Calculated properties

Task: estimate the LDA result for α-tin monoxide (remark: doubtful: so small a gap may close between the k-points).
Answer: computed band gap 0.03 eV
In experiments on it, the band gap is 0.7 eV.

Task: estimate the PBEsol+D3(BJ) result for ordered Mg0.5Zn0.5Se (P3m1) (+1.6% biaxial strain in the (0001) plane, other dimensions held).
Answer: computed band gap 1.68 eV

Task: estimate the PBEsol result for CuInSn (Amm2).
Answer: volume 20.2 Å³/atom

Q: What does r²SCAN give for Rb2PtI6 (Fm-3m)?
A: The lattice constant a is 11.38 Å, the density is 5.089 g/cm³ and the mean distance to the nearest neighbour is 2.989 Å.
In experiments on it, a = 11.217 Å (diffraction).

Q: What does r²SCAN give for manganese sulfide (F-43m) (at 2 GPa)?
A: The net magnetic moment is 2.45 μB/atom.

Q: What does PBEsol give for CoAuNi2Si4 (Pm)?
A: The density is 7.873 g/cm³, the mean distance to the nearest neighbour is 2.292 Å, the lattice constant a is 5.237 Å, the lattice constant b is 3.438 Å, the lattice constant c is 5.689 Å and the β of the conventional cell is 90.66 °.

Task: estimate the HSE06 result for TiSiC2 (P63mc).
Answer: computed band gap 1.88 eV

Q: What does r²SCAN give for WRuCuAl (Pmmm)?
A: The lattice constant a is 2.969 Å, the lattice constant b is 4.316 Å, the lattice constant c is 4.355 Å, the density is 11.17 g/cm³, the mean distance to the nearest neighbour is 2.619 Å and the shortest distance from Al to its first shell of neighbours is 2.619 Å.

Q: What does PBEsol give for ordered Hf0.25Ti0.75Si (Pmmm)?
A: The formation energy is -0.59 eV/atom.

Q: What does WC give for Ti3Zn (Pm-3m) (on the lattice of Ti3Ag)?
A: The density of states at the Fermi level is 1.065 states/eV per atom and the mean Fermi velocity is 1.815 10⁵ m/s.

Task: estimate the PBEsol result for Cr3Ru3P2 (Pm).
Answer: shortest distance from Cr to its first shell of neighbours 2.263 Å and longest distance from Cr to its first shell of neighbours 2.891 Å

Q: What does PBE give for La2Co12As7 (P-6)?
A: The volume is 14.0 Å³/atom.